DFT results

1. Sr2Ni3F10 in C2/m: PBE+U largest spin moment on one atom 1.830 μB
2. ZnMgGe₂O₄ in Pm, No. 6, Pm configuration, 42% heteroatomic pairs: HSE06@PBE theoretical band gap 3.43 eV
3. HfPbO₃ in Pm3̄m, No. 221, keeping the PbTiO₃ lattice: PBEsol theoretical band gap 2.39 eV; vs lab value: unstrained HfPbO3 (perovskite, Pbam): band gap 3.4 eV (optical measurement)
4. anatase TiO₂ in I4₁/amd, No. 141, [001] axis strained uniaxially by -2.25%: PBE lattice constant a 3.828 Å, lattice constant c 9.493 Å, density 3.813 g/cm³, mean distance to the nearest neighbour 1.953 Å, shortest distance from Ti to its first shell of neighbours 1.953 Å, longest distance from Ti to its first shell of neighbours 1.987 Å; vs lab value: unstrained TiO2 (anatase, I41/amd): a = 3.784, c = 9.507 Å, density 3.9 g/cm³ (specific gravity)
5. LiNbO3-type TaLiO₃, (0001) plane strained biaxially by +2.25%: PBEsol strain normal to the (0001) plane -1.310 %
6. NbTaLi₂O₆ in R3̄, No. 148: PBE elastic Debye temperature 608.1 K
7. MoNbN₂ in Imm2, No. 44: r²SCAN+rVV10 density of states within about 0.2 eV of the Fermi level 0.361 states/eV per atom
8. CrAuTe₂ in P3̄m1, No. 164: PBE density of states within about 0.4 eV of the Fermi level 0.405 states/eV per atom, largest spin moment on one atom 3.065 μB
9. Mg₃CdS₃Te in P3m1, No. 156, (0001) plane strained biaxially by +2%: r2SCAN volume 26.3 Å³/atom
10. CdGeN₂ in R3m, No. 160, at 12 GPa: PBEsol lattice constant a 3.187 Å, lattice constant c 16.99 Å, density 7.105 g/cm³, mean distance to the nearest neighbour 1.893 Å
11. B₁₂GeC₂ in Cm, No. 8, ε = +2.4% along [001], all other strain components zero: PBEsol mean distance to the nearest neighbour 1.671 Å, shortest distance from Ge to its first shell of neighbours 2.026 Å, longest distance from Ge to its first shell of neighbours 2.134 Å
12. Ni2CuSn in P3m1: PBE volume 13.5 Å³/atom; vs lab value: Ni2CuSn (Fm-3m): volume 13.05 Å³/atom (diffraction)
13. VHfO₄ in I4̄m2, No. 119: LDA net magnetic moment 0.15 μB/atom
14. CaF2-type NiSi₂: RPBE density of states within about 0.2 eV of the Fermi level 0.294 states/eV per atom, mean Fermi velocity 6.537 10⁵ m/s
15. Na2Sn2O5 in P4/mmm: PBE lowest optical phonon at the zone centre (negative if imaginary) -49.73 cm⁻¹
16. L12 MnNi3 in Pm-3m, +0.5% biaxial strain in the (111) plane: PBEsol volume 10.8 Å³/atom; vs lab value: unstrained MnNi3 (Pm-3m): volume 11.60 Å³/atom (diffraction)
17. Si₂CGe in P3m1, No. 156, [0001] axis strained uniaxially by -1.2%: GFN1-xTB (tight binding) lowest optical phonon at the zone centre (negative if imaginary) 99.79 cm⁻¹
18. SbSBr in Pnma, No. 62, (100) plane strained biaxially by -1.2%: PET-MAD-S 1.6+D3(BJ) (machine-learned potential) volume 26.5 Å³/atom; vs lab value: unstrained SbSBr (Pnma): volume 26.75 Å³/atom (diffraction)
19. Fe9PtPd2 in Cmmm, +1.8% shear strain between [100] and [010]: LDA density of states within about 0.4 eV of the Fermi level 1.403 states/eV per atom, spin polarisation near the Fermi level -14.26 %, largest spin moment on one atom 2.484 μB
20. SiS2 in P3121: PBEsol theoretical smallest direct gap 2.439 eV
21. In₂LuGe in P4/mmm, No. 123: PW91 density of states within about 0.2 eV of the Fermi level 0.403 states/eV per atom, mean Fermi velocity 7.509 10⁵ m/s, shear modulus (Hill average) 22.79 GPa, Young's modulus (Hill average) 60.78 GPa, elastic constant C11 93.59 GPa, elastic constant C12 46.46 GPa
22. Ta₂VTi₂C₅ in R3̄m, No. 166, (0001) plane strained biaxially by +0.75%: PET-MAD-S 1.6 (machine-learned potential) energy relative to the unstrained cell 1.536 meV/atom, mean in-plane stress, positive in tension 3.177 GPa
23. Pb2ZrTiO6 in I4mm: PBE lattice constant a 5.614 Å, lattice constant c 9.279 Å, density 7.375 g/cm³, mean distance to the nearest neighbour 2.032 Å
24. ZnCd₂S₂Se in Imm2, No. 44, [010] axis strained uniaxially by -2.4%: PET-MAD-S 1.6+D3(BJ) (machine-learned potential) volume 23.8 Å³/atom